First-principles data

We ran MACE-MPA-0 (machine-learned potential) on Ga3PAsSb (P3m1) and found that its formation energy is -0.26 eV per atom. We ran PBE on a two-dimensional (2D) nanosheet of WSeTe and found that its formation energy is -0.32 eV per atom. When YGe2SbTe5 (P3m1) is calculated with LDA, the formation energy is -0.46 eV per atom. We ran r²SCAN on MoV3O8 (C2/m) and found that its formation energy is -2.50 eV per atom. When BaIn4 (I4/mmm) is calculated with PBEsol, the formation energy is -0.40 eV per atom. We ran r²SCAN+rVV10 on ScAgI4 (P2/m) and found that its formation energy is -1.28 eV per atom. When Mg2MnFe2O5 (P1) is calculated with PBE+U, the formation energy is -2.21 eV per atom. When L12 TaRh3 (Pm-3m) is calculated with PBEsol, the formation energy is -0.62 eV per atom. We ran PBEsol on ScGa2AlO6 (P-6m2) and found that its formation energy is -2.46 eV per atom. When SrCu2Sb2 (P-4m2) is calculated with LDA, the formation energy is 0.00 eV per atom. When NaCuCl2 (P4/mmm) is calculated with PET-OMat-S (machine-learned potential), the formation energy is -1.11 eV per atom. We ran AM05 on HgGaSeTe (P-6m2) (remark: doubtful: it includes the strain energy of another functional's geometry) and found that its formation energy is -0.17 eV per atom. When MnFe2 (C2/m) is calculated with PBEsol, the formation energy is -0.01 eV per atom. When Dy4Rh6CoSi6 (Im-3m) is calculated with PBE, the formation energy is -0.94 eV per atom. We ran LDA on a sheet of SnBi2Te4 and found that its formation energy is -0.18 eV per atom. When TaNbC2 (P-6m2) is calculated with r²SCAN+SOC (remark: doubtful: it includes the strain energy of another functional's geometry), the formation energy is -0.58 eV per atom. When TaGe (Fm-3m) is calculated with optB86b-vdW, the formation energy is 0.12 eV per atom. We ran MACE-MPA-0 (machine-learned potential) on BaCuSnO4 (I4mm) and found that its formation energy is -1.53 eV per atom. We ran PBEsol on MgSiO3 (Imm2) (Imm2 before geometry optimization) and found that its formation energy is -2.73 eV per atom. As measured, MgSiO3 (Pbca) has a formation enthalpy of -1546 kJ/mol (298.15 K, critical evaluation of calorimetric and phase-equilibrium data). We ran r²SCAN on PtPdGe2 (Pmc2_1) and found that its formation energy is -0.46 eV per atom. We ran LDA on In7GaAs8 (Pm) and found that its formation energy is -0.21 eV per atom. We ran PBEsol on La2NiSiO6 (P4/mmm) (remark: not the ground state) and found that its formation energy is -2.73 eV per atom. When InBNP (P3m1) is calculated with PET-MAD-S 1.6+D3(BJ) (machine-learned potential), the formation energy is -0.28 eV per atom. When YZr2Ni3Al3 (Imm2) is calculated with LDA (remark: doubtful: it includes the strain energy of another functional's geometry), the formation energy is -0.63 eV per atom.